Q: What does r2SCAN+SOC give for tungsten replacing palladium in AlPd (P2_13) (1 in every 16 substituted)?
A: The energy of substitution is 3.53 eV.

Q: What does HSE06 give for vanadium replacing molybdenum in CoRuMoTi3 (P4mm) (1 in every 4 substituted)?
A: The D(E) averaged from about 0.4 eV below to about 0.4 eV above EF is 0.523 states/eV per atom.

Task: estimate the BEEF-vdW result for the CuRh2Mo(100) surface (I4/mmm) (thickness t = 5.8 Å).
Answer: D(E) averaged from about 0.2 eV below to about 0.2 eV above EF 1.170 states/eV per atom

Task: estimate the r2SCAN result for BaNi2Cu3 (Cmcm).
Answer: lattice parameter a 10.16 Å, b 7.942 Å and cell length c 4.897 Å

Task: estimate the rVV10 result for lead replacing tin in CuSbSnS4 (Imma) (1 in every 4 substituted).
Answer: D(E) averaged from about 0.4 eV below to about 0.4 eV above EF 0.332 states/eV per atom

Task: estimate the r2SCAN result for zinc replacing platinum (next to 4 Mn and 8 Pt) in Pt6MnY (P4/mmm) (1 in every 24 substituted).
Answer: energy of substitution -0.72 eV

Q: What does r2SCAN give for GaAg3Te4 (I-42m)?
A: The D(E) averaged from about 0.4 eV below to about 0.4 eV above EF is 0.577 states/eV per atom.

Task: estimate the PBEsol+DMFT result for Ga3Pd2RhMg3 (P-62m).
Answer: largest paramagnetic-state d-shell local moment at long times 0.060 Bohr magnetons and largest unscreened (instantaneous) d-shell local moment 1.109 Bohr magnetons

Task: estimate the PBEsol result for the ZrRb2Cl4Br2(101) surface (I4/m) (thickness t = 11.9 Å).
Answer: CBM depth below vacuum 3.43 eV

Q: What does HSE06 give for SnTl2HgI4 (C2/m)?
A: The lattice parameter a is 15.09 Å, the b is 4.723 Å, the cell length c is 10.11 Å, the ρ_calc is 6.167 g/cc, the ⟨dNN⟩ is 3.308 Å and the interaxial angle β in the conventional cell is 112.5 °.

Q: What does r2SCAN+rVV10 give for a sheet of MnPdO4 (C2/m) (2 layers) (remark: not the ground state)?
A: The magnetic moment per atom is 0.50 μB/atom.

Q: What does PBEsol give for the Cu3AgTi2(11-20) surface (P3m1) (thickness t = 6.7 Å)?
A: The D(E) averaged from about 0.2 eV below to about 0.2 eV above EF is 0.901 states/eV per atom.

Q: What does PBEsol+DMFT give for a sheet of Ni5AsTe2 (I4/mmm) (1 layer)?
A: The largest paramagnetic-state d-shell local moment at long times is 0.101 Bohr magnetons, the largest unscreened (instantaneous) d-shell local moment is 0.992 Bohr magnetons and the quasiparticle mass enhancement factor m*/mb is 1.383.

Task: estimate the TASK result for a neutral Nb vacancy (next to 8 Nb) in TiTa2Nb5 (I4/mmm) (32-atom cell).
Answer: D(E) averaged from about 0.4 eV below to about 0.4 eV above EF 1.343 states/eV per atom

Task: estimate the r2SCAN result for GaScY2N4 (C2/m).
Answer: lattice parameter a 10.75 Å, b 3.268 Å, cell length c 5.794 Å, ρ_calc 5.749 g/cc, ⟨dNN⟩ 2.259 Å and interaxial angle β in the conventional cell 98.48 °

Q: What does r2SCAN give for Cu6Au5Mn (Immm)?
A: The heat of formation is -0.08 eV per atom.

Task: estimate the optPBE-vdW result for HgTm (Pm-3m) (remark: doubtful: it includes the strain energy of another functional's geometry).
Answer: heat of formation -0.53 eV per atom

Task: estimate the HISS result for titanium replacing chromium in CrSbSe3 (Pnma) (1 in every 8 substituted) (remark: doubtful).
Answer: calculated largest Eg near the Fermi energy 1.604 eV
Measurements on undoped CrSbSe3 (Pnma) find a band gap of 0.7 eV (polycrystal, resistivity against temperature).

Q: What does r2SCAN give for Sc substituting for La (site 1 of 2) in La2W2O9 (P-1) (1 in 4)?
A: The energy of substitution is 2.20 eV.

Q: What does r2SCAN give for Sc4AsTe2Se2 (C2/m)?
A: The D(E) averaged from about 0.4 eV below to about 0.4 eV above EF is 0.373 states/eV per atom, the modulus of rigidity (Hill average) is 40.05 GPa, the E_Hill is 97.59 GPa, the mixing energy relative to Sc4AsSe4 and Sc4AsTe4 in the I4/m structure is 23.98 meV atom⁻¹, the Poisson's ratio (Hill) is 0.218 and the polycrystalline longitudinal elastic wave velocity vl is 4.716 km s⁻¹.

Q: What does r2SCAN give for the CuRh3(11-20) surface (R-3m) (thickness t = 6.7 Å)?
A: The D(E) averaged from about 0.2 eV below to about 0.2 eV above EF is 1.472 states/eV per atom.

Q: What does PBEsol give for the (10-10) surface of Rb2NaRhCl6 (P-3m1) (12.0 Å film)?
A: The CBM depth below vacuum is 3.45 eV.

Task: estimate the rVV10 result for an atomically thin sheet of TeSe2 (C2/m) (4L).
Answer: electron effective mass 0.17 m_0

Q: What does PBEsol give for RuOsTi2Hf4 (P4/mmm)?
A: The volume is 17.9 Å³/atom.